First-principles data

With r²SCAN, we obtain for NScZr in No. 119 a formation enthalpy of -1.38 eV atom⁻¹.

Calculations on Cu$_4$Ni$_3$Pd$_5$ in No. 123 with r²SCAN yield a ρ of 10.45 g/cm^3, an energy above the convex hull of competing phases of 30 meV/atom, a cohesive energy E$_c$ of 4.22 eV atom⁻¹ and a N(E$_F$) of 0.57 per eV per atom.

With r2SCAN+U+rVV10, we obtain for Ba8CaCdSc2Ru2Mo2O24 in Pmm2 a net magnetization of 0.00 μB per atom.

With r2SCAN+U, we obtain for Lu$_2$NiO$_5$ in No. 63 a volume per atom of 12.4 Å^3/atom.

With r²SCAN, we obtain for ThVN3 in Pm-3m a net magnetization of 0.00 μB per atom.

With r²SCAN, we obtain for cubic boron monoarsenide in No. 216 a net magnetization of 0.00 μB per atom.

Calculations on GaTiN2 in Pnma with r²SCAN yield a formation enthalpy of -0.91 eV atom⁻¹.

When NiWO4 (monoclinic wolframite, P2/c) is measured, the bulk modulus is 137 GPa (powder, high-pressure synchrotron XRD). With r2SCAN+U, we obtain for nickel tungsten oxide in No. 109 a B$_0$ of 197 GPa.

With r²SCAN, we obtain for NiBeSi in Pnma a G of 97 GPa and a modulus of elasticity of 247 GPa.

Calculations on S$_2$SrZn in No. 62 with r²SCAN yield a G of 32 GPa and a modulus of elasticity of 81 GPa.

Calculations on CrFe7Be15Si in R3m with r²SCAN yield a volume per atom of 8.9 Å^3/atom.

Calculations on Cr$_2$OSe$_4$Si in No. 12 with r2SCAN+rVV10 yield a formation enthalpy of -1.12 eV atom⁻¹.

With r2SCAN+rVV10, we obtain for Bi$_3$Ca$_3$Rh in No. 71 a volume per atom of 28.6 Å^3/atom.

With r2SCAN+rVV10, we obtain for NiPtS$_2$ in No. 131 a volume per atom of 17.2 Å^3/atom.

With r2SCAN+rVV10, we obtain for Tm3Os in Pnma (remark: 4f moments left out) a net magnetization of 0.00 μB per atom.

Calculations on B$_{12}$Cu$_6$O$_{25}$ in No. 1 with r2SCAN+U yield a B$_0$ of 180 GPa.